At the non-SCC DFTB (tight binding) level, alpha-cristobalite SiO2 (P41212) shows a mean atomic volume of 13.5 Å³ per atom. In experiments on SiO2 (P41212), the volume is 14.36 Å³/atom (301 K, diffraction).

At the PBE+D3(BJ) level, Cd1 Mg1 Te3 Zn1 (P3m1) shows a computed smallest direct gap of 1.084 eV.